Simulation summary

Formula; Space group; System; measured; Method; Remark; Result
NaTbO2; I41/amd; +1% biaxial strain in the (001) plane, other dimensions held; -; PBEsol+SOC; doubtful: the gap is so narrow that the bands may be crossed or inverted; calculated band gap 0.03 eV
Hf₃WCN₃; Amm2; -; -; vdW-DF3-opt1; -; density of states within about 0.2 eV of the Fermi level 0.316 states/eV per atom
laitakarite (Bi₄Se₃); -; +2% biaxial strain parallel to (0001); unstrained Bi4Se3 (R-3m): volume 30.08 Å³/atom (diffraction); r²SCAN+D3(BJ); -; volume 31.0 Å³/atom
indium orthovanadate-V; -; -3% biaxial strain parallel to (001); unstrained InVO4 (Cmcm): volume 13.53 Å³/atom (diffraction); r2SCAN; -; volume 10.6 Å³/atom
Sr₃NF₃; Pm3̄m; -; -; PBEsol; -; mean electron effective mass 0.39 m_e
Ge₉Sn₅; R3m; -; -; r2SCAN; -; density of states within about 0.4 eV of the Fermi level 0.053 states/eV per atom
HgMg₃Se₃Te; P3m1; +1.2% biaxial strain parallel to (112̄0); -; PET-OMat-S+D3(BJ) (machine-learned potential); -; "energy relative to the unstrained cell 1.462 meV/atom; mean in-plane stress, positive in tension 0.694 GPa"
MgCu4Al; F-43m; on the lattice of MgCu4In; -; r2SCAN; -; density of states within about 0.2 eV of the Fermi level 0.461 states/eV per atom
InGaNSb; Pmn2₁; -; -; r2SCAN; -; "density 6.802 g/cm³; mean distance to the nearest neighbour 2.249 Å; lattice constant a 3.218 Å; lattice constant b 9.119 Å; lattice constant c 5.329 Å; mean distance from the N site to its 4 nearest neighbours 2.048 Å"
scandium dioxide; C2/m; -; -; HSE06; doubtful: it includes the strain energy of another functional's geometry; formation energy -3.07 eV/atom
W5TiAl2; P-4m2; -; -; HSE06; -; density of states within about 0.2 eV of the Fermi level 0.319 states/eV per atom
Cu3Au-type Ni₃In; -; -2.4% uniaxial strain parallel to [001]; -; HSE06; -; net magnetic moment 0.36 μB/atom
InGaO₃; Cmc2₁; uniaxial strain ∥ [100]: +1.5%, transverse dimensions constant; -; MACE-MPA-0+D3(BJ) (machine-learned potential); without LO-TO splitting; highest zone-center phonon frequency 658 cm-1
K₄InI₄Br; Cm; -; -; HSE06; -; calculated band gap 3.40 eV
AgCu₂In; Ama2; -; -; PET-MAD-S 1.6 (machine-learned potential); -; formation energy 0.04 eV/atom
LiAg₃TiSe₃S; R3m; -; -; LDA; -; calculated band gap 1.12 eV